We ran PBEsol on the nickel silicide NiSi in F-43m, No. 216 (P = 12 GPa) and found that its volume per atom is 15.0 Å³/atom. As measured, NiSi (Pnma) at ambient pressure has a volume of 12.09 Å³/atom (diffraction).
We ran r2SCAN on the sodium lithium bismuth sulfide NaLi2Bi3S6 in C2/m, No. 12 (+3% (010) biaxial strain, out-of-plane dimension fixed) (remark: without LO-TO splitting) and found that its highest Γ-point phonon frequency is 252 cm⁻¹.
We ran LDA on 1T-TaSe2 in P-3m1, No. 164 and found that its mean density of states in a window of roughly ±0.2 eV centred on E_F is 0.474 states/eV per atom and its Fermi velocity averaged over the Fermi surface is 5.908 10⁵ m/s.
We ran CHGNet 0.3.0 (machine-learned potential) on Fe2Co3Pt3 intermetallic in P-4m2, No. 115 ((001) in-plane biaxial strain of +1.6%) and found that its E_strain is 1.316 meV/atom and its average of the two in-plane principal stresses (tension taken as positive) is 1.130 GPa.